DFT results

Formula	Space group	Case	Theory	Remark	Result	lab value
ZnIn₂SiO₆	R3	-	r2SCAN+D3(BJ)	-	mean electronic relative permittivity 4.067; long-wavelength refractive index (mean over directions) 2.017; birefringence (extraordinary less ordinary index) -0.063	-
GeGaAsS	P3m1	-	LDA+SOC	-	theoretical band gap 0.7 eV	-
TiIrRhIn	I4̄m2	-	PBEsol	-	density of states within about 0.2 eV of the Fermi level 0.302 states/eV per atom; mean Fermi velocity 6.305 10⁵ m/s; shear modulus (Hill average) 91.15 GPa; Young's modulus (Hill average) 239.7 GPa; elastic constant C11 295.0 GPa; elastic constant C12 167.7 GPa	-
Sc₂O₂S (scandium oxysulfide)	P3̄m1	+3% (0001) biaxial strain	PBEsol on HSE06 bands + spin-orbit coupling	-	electron mobility at 300 K (mean over directions) 50.49 cm²/(V s); electron mobility at 300 K (in the strained plane, on average) 54.53 cm²/(V s); electron mobility at 300 K (normal to the strained plane) 42.42 cm²/(V s)	-
monoclinic zirconium molybdate	C2/c	-	HSE06	-	theoretical smallest direct gap 4.446 eV	-
TiAlO₃	R3̄	+0.5% (0001) biaxial strain	r2SCAN	-	lattice constant a 4.919 Å; lattice constant c 13.71 Å; density 4.260 g/cm³; mean distance to the nearest neighbour 1.890 Å; shortest distance from O to its first shell of neighbours 1.859 Å; longest distance from O to its first shell of neighbours 2.105 Å	-
Ba₂IrZnO₆	Fm3̄m	pressure: 12 GPa	r2SCAN	not the ground state	net magnetic moment 0.3 μB/atom	-
Ba2LiMgAu4Zn4	C2/m	-	r2SCAN	-	lowest optical phonon at the zone centre (negative if imaginary) 40.44 cm⁻¹	-
Cd₅S₄Te	R3m	-	r2SCAN	-	volume 27 Å³/atom	-
K₂Pb₂S₃	C2/m	-	rVV10	doubtful: it includes the strain energy of another functional's geometry	formation energy -0.9 eV/atom	-
BeHg₄Se₅	I4̄	-	r2SCANh	-	volume 26 Å³/atom	-
Rb₂AsOF₅	I4mm	(110) in-plane biaxial strain of +1%, no out-of-plane cell relaxation	vdW-DF2	-	energy relative to the unstrained cell -0.015 meV/atom; mean in-plane stress, positive in tension 0.445 GPa	-
HfVNi2Ge4	P4mm	-	PET-OMat-S (machine-learned potential)	-	bulk modulus 138 GPa	-
Cs₂MgPbTe₄	I4̄2m	-	HSE06	-	mean electron effective mass 0.46 m_e	-
CoRh₂Pt	I4̄m2	-	PBEsol	-	net magnetic moment 0.6 μB/atom	-
VB₂ (vanadium diboride)	R3̄m	-	MACE-MPA-0 (machine-learned potential)	-	volume 8 Å³/atom	VB2 (P6/mmm): volume = 7.93 Å³/atom (295 K, diffraction)
MgCu₂SiS₄	I4̄2m	+1.5% (001) biaxial strain	PET-OMat-S (machine-learned potential)	-	energy relative to the unstrained cell 2.418 meV/atom; mean in-plane stress, positive in tension 1.300 GPa	-
MgRh₅	R32	-	HSE12s	-	volume 14 Å³/atom	-
InGa₃P₃As	R3m	-1.5% (0001) biaxial strain	evGW@r2SCAN	-	theoretical band gap 1.4 eV	-
SrScAu2Ga2	P-3m1	-	PBEsol	-	formation energy -0.8 eV/atom	-
L12 CrNi3	Pm-3m	-1% uniaxial strain along [001]	AM05+SOC	-	density of states within about 0.2 eV of the Fermi level 1.196 states/eV per atom; largest spin moment on one atom 2.121 μB; largest orbital moment on one atom, in size 0.012 μB	-
Hf₂V₂W₃	R3̄m	keeping the Ti₂V₂W₃ lattice	r2SCAN+D3(BJ)	-	theoretical band gap 0.0 eV	-
HfZn₃	I4/mmm	-	r2SCAN+SOC	-	density of states within about 0.4 eV of the Fermi level 0.294 states/eV per atom	-
β-beryllium oxide	-	uniaxially strained by -1% along [001]	r2SCAN-L	-	volume 7 Å³/atom	unstrained BeO (P42/mnm): volume = 6.97 Å³/atom (diffraction)